DFT results

Task: estimate the HSE06 hybrid DFT result for CuNiLa2O6 (11-20) in R-3, rhombohedral (slab thickness = 8.2 Å).
Answer: density of states within about 0.2 eV of the Fermi level 0.137 states/eV per atom

Q: What does HSE06 hybrid DFT give for a sheet of Cu2MoSe4 in I-42m (1 layer)?
A: The computed band gap is 1.67 eV.

Task: estimate the sX-LDA result for Te substituting for S (site 4 of 4) in a sheet of Hf3TiS4Se4 (1 in 12) (remark: doubtful).
Answer: electron affinity 5.41 eV

Task: estimate the DFT (PBEsol) result for Rh3ScY2 (110) in P4/mmm, tetragonal (slab thickness = 9.3 Å).
Answer: work function 3.72 eV

Task: estimate the r2SCAN+D3(BJ) result for KH in Fm-3m.
Answer: volume 21.8 Å³/atom
Measurements on it find a volume of 23.15 Å³/atom (diffraction).

Q: What does PET-OMat-S (machine-learned potential) give for Zn4RhIrCa2 in Amm2, orthorhombic?
A: The elastic Debye temperature is 230.1 K.

Task: estimate the DFT (PBEsol) result for TiSi2-type titanium digermanide (010) (slab thickness = 8.5 Å).
Answer: density of states within about 0.2 eV of the Fermi level 0.533 states/eV per atom

Task: estimate the HSE06 hybrid DFT result for a (0001) film of BaPb3 (about 14 Å thick).
Answer: computed band gap 0.00 eV

Task: estimate the PET-MAD-S 1.6 (machine-learned potential) result for ZrHfSbAs in P-3m1, trigonal.
Answer: formation energy -1.03 eV/atom

Task: estimate the DFT (PBEsol) result for a (100)-oriented slab of MoZrHf (ca. 8 Å thick, outermost zirconium exchanged for titanium).
Answer: computed band gap 0.00 eV

Q: What does DFT (PBEsol) give for CuScOS (11-20) in R-3m, rhombohedral (slab thickness = 7.2 Å)?
A: The ionization energy is 4.90 eV.

Q: What does HSE06 hybrid DFT give for a substitutional copper impurity at the mercury site in Hg3AsS4Br in P63mc, hexagonal (1 in every 12 substituted) (remark: doubtful: it relaxed to a cell whose proportions differ from the given one's by over 8%)?
A: The substitution energy is 0.64 eV.

Task: estimate the r2SCAN meta-GGA result for InAuMgCa (110) in Cmc21, orthorhombic (slab thickness = 8.2 Å).
Answer: mean distance to the nearest neighbour 2.778 Å, distance between the film's outermost nuclei 7.105 Å and shortest distance between two atoms 2.676 Å

Task: estimate the PET-OMAD-S (machine-learned potential) result for CuKSiC in P4mm, tetragonal.
Answer: volume 26.8 Å³/atom

Task: estimate the HSE06 hybrid DFT result for neutral antisite gold on the yttrium sublattice in GaAu2Y3Mg3 in P-62m, hexagonal (calculated in a cell of 27 atoms).
Answer: density of states within about 0.4 eV of the Fermi level 0.507 states/eV per atom

Task: estimate the HSE06 hybrid DFT result for SnZnCs2Te3Se in Cm, monoclinic.
Answer: formation energy -0.80 eV/atom

Task: estimate the DFT-LDA result for CuBO2 (110) in I-42d, tetragonal (slab thickness = 6.1 Å).
Answer: computed band gap 1.52 eV

Q: What does HSE06 hybrid DFT give for LaNiSiN in P4/nmm?
A: The density of states within about 0.4 eV of the Fermi level is 0.341 states/eV per atom.

Q: What does DFT (PBEsol) give for a substitutional copper impurity at the silver site (site 1 of 2) in InAg6Sb in P-6m2, hexagonal (1 in every 18 substituted)?
A: The density of states within about 0.4 eV of the Fermi level is 0.293 states/eV per atom.

Task: estimate the r2SCAN+D3(BJ) result for a free-standing 2D crystal of aluminum oxychloride in Pca21, orthorhombic (2-layer slab).
Answer: computed band gap 4.95 eV

Task: estimate the DFT (PBEsol) result for a neutral Ti vacancy (site 2 of 3) in HfTi3VN5 in Cm (30-atom cell, from the pure elements).
Answer: formation energy 3.17 eV

Task: estimate the SevenNet-0 (machine-learned potential) result for TiCsTe2 in C2/c, monoclinic.
Answer: formation energy -0.97 eV/atom

Task: estimate the HSE06 hybrid DFT result for Sc4SiPS2 (100) in I-4m2, tetragonal (slab thickness = 13.1 Å).
Answer: density of states within about 0.2 eV of the Fermi level 0.182 states/eV per atom

Task: estimate the DFT (PBEsol) result for IrCo5V5Ti in Cm, monoclinic.
Answer: density of states within about 0.4 eV of the Fermi level 1.150 states/eV per atom, spin polarisation near the Fermi level 32.45 %, largest spin moment on one atom 1.298 μB and energy of mixing from Ti6Co5Ir and V6Co5Ir in the Immm structure 5.926 meV/atom